Calculated properties

Formula	Space group	System	experiment	Functional	Remark	Result
wurtsalt ZnZrN2	-	-	-	r2SCANh	without LO-TO splitting	highest-frequency Γ mode without LO–TO splitting 699 cm⁻¹
2H-CuScO2	-	-	volume = 12.78 Å³/atom (200 K, diffraction)	r2SCAN	-	volume 12.7 Å3/atom
LiNi2Sn	Fm-3m	(311) surface, no spin	-	r2SCAN	-	work function φ 4.13 eV
GeSi4S6	F-43m	-	-	r2SCAN	-	calculated Eg (direct) 2.50 eV
PtSiS	No. 61	-	-	Boltzmann equation in r2SCAN+rVV10	-	ratio of coherence conductivity κc to total lattice thermal conductivity κL at 300 K (BTE with the r2SCAN functional) 0.41 %; ratio of largest to smallest principal lattice thermal conductivity at 300 K from the phonon Boltzmann equation at the r²SCAN level 1.92; r2SCAN BTE phonon thermal conductivity κph in the direction of poorest heat conduction at 300 K 20.63 W/(m K); mean ratio of phonon line width to phonon frequency at 300 K (DFT-BTE, r2SCAN) 0.26 %; average lattice thermal conductivity at 300 K (r2SCAN+rVV10) 32.0 W/(m K)
K2Mg3Te4	No. 6	-	-	DD-r2SCANH with spin-orbit coupling	-	calculated energy gap 3.85 eV
LiPtGa	No. 164	spin-orbit: if heavy	-	the bands' velocities (r2SCAN, with PBEsol's spin-orbit correction)	-	unscreened free-carrier plasma energy (r2SCAN meta-GGA, any SOC correction included) 6.55 eV
Sr4Dy4AgCu2AuTe6Se6	No. 6	-	-	r2SCAN+rVV10	-	volume 27.0 Å3/atom
Au4Ge3	No. 220	-	-	PBEsol	-	volume 18.1 Å3/atom
spinel MgAl2S4	-	-	MgAl2S4 (Pnma): volume = 19.10 Å³/atom (diffraction)	r2SCAN	-	volume 18.9 Å3/atom
CsRb4SnP3	No. 14	-	-	Boltzmann equation in r2SCAN+rVV10	-	relative coherence contribution to the lattice thermal conductivity at 300 K (dispersion-corrected r2SCAN) 33 %; ratio of largest to smallest principal lattice thermal conductivity at 300 K from the phonon Boltzmann equation at the r²SCAN level 1.20; r2SCAN BTE phonon thermal conductivity κph in the direction of poorest heat conduction at 300 K 0.43 W/(m K); mean phonon Γ/ω (r2SCAN+vdW, 300 K) 4.1 %; average lattice thermal conductivity at 300 K from the Boltzmann transport equation with r2SCAN 0.46 W/(m K)
Nd2AlTiO5N	No. 11	-	-	r2SCAN+rVV10	-	volume 11.2 Å3/atom
Li2Cd3GeTe3Se2S	P1	(110) surface	-	r2SCAN+rVV10	-	surface energy per unit area 0.42 J m-2
SnBrF	No. 62	-	-	r2SCAN	-	volume 25.6 Å3/atom
Zn3BeS4	P-43m	(310) surface	-	r2SCAN	-	surface energy per unit area 0.83 J m-2
Sr3Ag8TiNb3O13	No. 2	wavelength: 633, thickness: 10	-	r2SCAN+rVV10, from the optical spectrum	-	free-carrier plasma energy 3.26 eV
ThSi3O8	No. 12	-	-	r2SCAN	-	modulus of rigidity (G) 83 GPa; E-modulus 206 GPa
Be2GeO4	No. 7	-	-	r2SCAN	-	ΔHf -2.43 eV per atom
Bi2O2ICl2	No. 2	-	-	HSE06	-	calculated energy gap 1.92 eV
Zr2AlN	P63/mmc	-	-	r2SCAN	-	r.m.s. velocity on the Fermi surface 5.33 10⁵ m/s; ħω_p,a 4.27 eV; ωp,b 4.27 eV; c-axis plasma frequency 3.77 eV
Cu3Ga5Al3	No. 107	-	-	r2SCAN, from the Fermi surface	-	mean plasma frequency 6.91 eV
CsNdCuTe3	No. 63	-	-	r2SCAN, for the best-conducting or the mean polarisation	-	lowest plasmon excitation energy (polarization-averaged or polarized along the best-conducting direction) 1.47 eV
Li2VO3	No. 12	-	-	r2SCAN+U, quasi-harmonic to first order	-	average linear thermal expansion coefficient at 300 K (r2SCAN+U) 18.7 ppm/K; Grüneisen γ (r²SCAN+U, 300 K) 1.69; r2SCAN+U thermal pressure coefficient at 300 K 6.05 MPa/K
LuRuSi3	No. 65	-	-	r2SCAN	-	ΔHf -0.57 eV per atom